First-principles data

We ran PET-MAD-S 1.6 (machine-learned potential) on Cu4Ti3W (I4mm, No. 107) and found that its formation energy per atom is -0.04 eV atom⁻¹.
We ran AM05 on Cd2NF (R-3m) and found that its formation energy per atom is -0.56 eV atom⁻¹.
When CsI9Rb2Sn3 (P-3m1, No. 164) is calculated with PBE, the formation energy per atom is -1.04 eV atom⁻¹.
We ran LDA on Ga2SeTe (Cm, No. 8) (remark: doubtful: it includes the strain energy of another functional's geometry) and found that its formation energy per atom is -0.42 eV atom⁻¹.
When TiSiO4 (P321) is calculated with PBEsol, the formation energy per atom is -2.86 eV atom⁻¹.
We ran PET-OMat-S (machine-learned potential) on a sheet of Hf2ZrSe5Te (Cm) (1 layer) (remark: doubtful: it includes the strain energy of another functional's geometry) and found that its formation energy per atom is -1.26 eV atom⁻¹.
When CsCl-type RuSc is calculated with SevenNet-l3i5 (machine-learned potential), the formation energy per atom is -0.53 eV atom⁻¹. In experiments on it, the formation enthalpy is -89 kJ/mol, or -0.461 eV per atom (give or take 0.023, by direct synthesis calorimetry).
When O2Ti-II is calculated with LDA, the formation energy per atom is -3.46 eV atom⁻¹. When O2Ti (phase not stated) is measured, the formation enthalpy is -912 kJ/mol (rhombic form).